crystal; symmetry; system; experiment; method; remark; result
Mg2CdZn3O6; P31m; -; -; WC; -; harmonic mean of the directional hole effective masses 0.603 mₑ
ordered Ta0.5Nb0.5As0.5P0.5; Imm2; -; -; PET-MAD-S 1.6 (machine-learned potential); -; lowest zone-center optical phonon frequency (negative if imaginary) 140.5 cm⁻¹
Cd2MgZn3O6; P1; -; -; DFT-PBEsol; -; electron effective mass m* 0.12 mₑ
AlCu; P2_1/m; -; -; PBE+D4; -; electronic DOS in a window of about ±0.2 eV centered on the Fermi energy 0.207 states/eV per atom
Mo3VS7Se; Cm; Se_S^0 (site 3 of 7), periodic cell with 24 atoms; -; PBE+D3(BJ); -; electronic DOS in a window of about ±0.4 eV centered on the Fermi energy 0.258 states/eV per atom
YSc4N5; I4/m; -; -; mBJ; -; "theoretical max. energy gap near E_F 0.976 eV; theoretical gap between the highest occupied and lowest unoccupied levels 0.976 eV"
HfZrC; Pmn21; -; -; DFT-PBE; -; electronic DOS in a window of about ±0.4 eV centered on the Fermi energy 0.620 states/eV per atom
ordered Ga0.5Al0.5N; -; film with its surfaces parallel to the (11-20) planes, around 8 angstroms thick, outermost aluminum swapped out for yttrium; -; PW91; -; theoretical minimum vertical band gap 1.737 eV
W2Ta; P-3m1; (10-10) facet, t_film = 15.8 Å; -; DFT (r2SCAN); -; electronic DOS in a window of about ±0.2 eV centered on the Fermi energy 0.669 states/eV per atom
Rh; -; film with its surfaces parallel to the (0001) planes, film thickness ~11 Å; -; MS2; -; electronic DOS in a window of about ±0.2 eV centered on the Fermi energy 1.617 states/eV per atom
ordered PdGe0.5Si0.5; Pmn2_1; -; -; DFT-PBE; -; electronic DOS in a window of about ±0.4 eV centered on the Fermi energy 0.267 states/eV per atom
β-Ga2O3; C2/m; (100) facet, t_film = 11.9 Å; electron affinity = 4 eV (single crystal, (100) face, photoemission spectroscopy); revPBE; -; electron affinity 4.78 eV
ZrSiC2; P3m1; (11-20) facet, t_film = 5.0 Å; -; PET-OMAD-S (machine-learned potential); -; γ_surf 1.66 J/m2
Bi2Te2Se; R-3m; sheet, 2 layers; -; PBE+D4; -; energy of cleavage 0.42 J/m2
AsPI6; R3; -; -; PET-OMAD-S+D3(BJ) (machine-learned potential); -; "Hill shear modulus 13.86 GPa; E_Hill 34.30 GPa; maximum zone-centre phonon frequency ω_max of the modelled cell 254.8 cm⁻¹; PI3–AsI3 mixing energy (R-3 endmembers as reference) 2.277 meV/atom; Poisson's ratio (Voigt–Reuss–Hill average) 0.238"
Hf5Nb3N8; P2/m; Nb_Hf^0 (site 2 of 3), 32-site supercell, all Δμ = 0 relative to the elemental phases; -; DFT-PBE; -; defect formation enthalpy ΔH_f 1.31 eV
MgBe2PN; C2/m; -; -; DFT-PBEsol; -; formation energy per atom -0.60 eV atom⁻¹
InGaAlP3; P3m1; -; -; HSE06@PBE; -; theoretical minimum vertical band gap 1.945 eV
4H-Ge; P6_3/mmc; (0001) facet, H-capped slab of thickness 6.7 Å; -; RPBE; -; theoretical minimum vertical band gap 0.574 eV
Sr2SnS4; Ama2; V_Sr^0 (6-fold site), 28-site supercell, all Δμ = 0 relative to the elemental phases; -; DFT-PBEsol; doubtful: it includes the strain energy of another functional's geometry; defect formation enthalpy ΔH_f 7.20 eV
Si6C5Ge; Cm; Ga_Si (site 2 of 6), 16.7% Ga-doped; -; WC; -; electronic DOS in a window of about ±0.4 eV centered on the Fermi energy 0.088 states/eV per atom
MgNi4S6; R-3; -; -; DFT-PBEsol; -; electronic DOS in a window of about ±0.4 eV centered on the Fermi energy 0.586 states/eV per atom
WGeSi; P4/nmm; O_i^0, periodic cell with 24 atoms; -; DFT (r2SCAN); -; electronic DOS in a window of about ±0.4 eV centered on the Fermi energy 0.293 states/eV per atom
AgZn2; P6_3/mmc; -; -; DFT-PBEsol; -; theoretical electronic band gap 0.00 eV